DFT results

At the HSE06 level, orthorhombic Hf<sub>2</sub>ScKO<sub>6</sub> [Amm2, No. 38] shows a calculated band gap of 5.32 eV.

At the LDA level, a 2D sheet of PtHfSe<sub>2</sub>Te<sub>2</sub> (remark: doubtful) shows an electron affinity of 4.83 eV.

At the PET-OMAD-S (machine-learned potential) level, monoclinic NbHfN<sub>2</sub> [C2/m, No. 12] (R-3m ordering) shows a volume of 10.9 Å³/atom.

According to PBE, hexagonal Ca<sub>5</sub>As<sub>3</sub>H [P6<sub>3</sub>/mcm, No. 193] (+1% biaxial strain parallel to (0001)) has a calculated band gap of 0.46 eV.

At the PBE+SOC level, orthorhombic Ta<sub>2</sub>AsP [Imm2, No. 44] (-2% biaxial strain parallel to (001)) shows a density of states within about 0.2 eV of the Fermi level of 0.118 states/eV per atom.

According to rev-vdW-DF2, ReAg2Cl6 [R-3] has a largest spin moment on one atom of 2.260 μB.

At the r²SCAN+D3(BJ)-ATM level, trigonal Ga<sub>3</sub>InTeSe<sub>3</sub> [P3m1, No. 156] shows an energy of formation of -0.58 eV/atom.

At the PBE level, CsTiBr3 [P63/mmc] (+3% uniaxial strain along [1-100], other dimensions held) shows a mean distance to the nearest neighbour of 2.922 Å, a shortest distance from Cs to its first shell of neighbours of 3.864 Å and a longest distance from Cs to its first shell of neighbours of 4.102 Å.

At the r2SCAN level, monoclinic NbTi<sub>3</sub>B<sub>4</sub> [Pm, No. 6] (-2.4% biaxial strain parallel to (010)) shows a density of states within about 0.2 eV of the Fermi level of 0.415 states/eV per atom.

According to SevenNet-0 (machine-learned potential), monoclinic NiCo<sub>3</sub>Ir<sub>2</sub> [C2/m, No. 12] (uniaxially strained by +2.4% along [001]) has an energy relative to the unstrained cell of 3.707 meV/atom and a uniaxial stress, positive in tension of 3.994 GPa.

At the PBEsol level, monoclinic RuPt<sub>5</sub>Ge<sub>2</sub>Si [Pm, No. 6] (+2% biaxial strain parallel to (100)) shows a density of states within about 0.2 eV of the Fermi level of 0.508 states/eV per atom.

According to GFN1-xTB (tight binding), SiGe [P63/mmc] has a density of states within about 0.2 eV of the Fermi level of 0.495 states/eV per atom, a mean Fermi velocity of 6.308 10⁵ m/s and an energy relative to the P3m1 structure of 368.5 meV/atom.

According to AM05, W [Im-3m] has a volume of 15.7 Å³/atom. In experiments on it, the volume is 15.85 Å³/atom (diffraction).

According to LDA, tetragonal Zr<sub>2</sub>GeSiO<sub>8</sub> [I-4, No. 82] (uniaxially strained by -2% along [100]) has a calculated smallest direct gap of 4.324 eV.

At the PBE level, orthorhombic MoTiSi<sub>4</sub> [Amm2, No. 38] (+3% biaxial strain parallel to (001)) shows a longest distance from Mo to its first shell of neighbours of 2.865 Å and a strain normal to the (001) plane of -4.352 %.

According to PBEsol, rhombohedral Cu<sub>3</sub>TeS<sub>3</sub>Cl [R3m, No. 160] (+3% biaxial strain parallel to (0001)) has a mean electron mass of 0.32 m_e.